First-principles data

formula & symmetry & case & theory & cell volume per atom [Å3/atom] & expt. \\
\hline
H$_{2}$P$_{2}$ZrO$_{6}$ & P-3m1, #164 & - & DFT (LDA) & 12.0 & volume = 12.89 Å³/atom (diffraction) \\
Y$_{2}$Lu$_{2}$O & P4/mmm, #123 & - & MACE-MPA-0 (machine-learned potential) & 23.8 & - \\
Mg$_{3}$CdS$_{4}$ & R-3m, #166 & - & PBEsol+D3(BJ) & 17.6 & - \\
TiRhAl$_{2}$ & I4/mmm, #139 & external pressure of 4.5 GPa & DFT (LDA) & 13.7 & - \\
VMoN & P4/nmm & - & hybrid DFT (HSE06) & 10.8 & - \\
Cd$_{3}$HgS$_{3}$Se & Amm2, #38 & - & DFT-PBEsol & 25.7 & - \\
V$_{2}$Pt & Fmmm, #69 & - & PET-MAD-S 1.6 (machine-learned potential) & 13.9 & - \\
Sn$_{2}$S$_{2}$SeTe & P3m1, #156 & +1% axial strain in the [1-100] direction & r2SCAN+D3(BJ) & 26.0 & - \\
Cu3Au-type Cu$_{3}$Pt & - & - & DFT (LDA) & 11.9 & - \\
TaNb$_{7}$Pt$_{4}$ & I4mm, #107 & - & PET-OMat-S (machine-learned potential) & 17.6 & - \\
HfTaGa & Fmmm, #69 & - & DFT-PBEsol & 17.6 & - \\
Ga$_{4}$AlSb$_{5}$ & I-4, #82 & - & HISS & 28.5 & - \\
TiNb$_{2}$Mo & F-43m, #216 & - & hybrid DFT (HSE06) & 16.7 & - \\
Ga$_{2}$AsP & P-4m2, #115 & 3/3 SL & DFT (r2SCAN) & 21.5 & - \\
TaIr & P4/mmm, #123 & - & PBEsol+SOC & 15.6 & TaIr (Pmma): volume = 15.47 Å³/atom (diffraction) \\
Na$_{2}$ScInBr$_{6}$ & R3, #146 & - & optPBE-vdW & 32.2 & - \\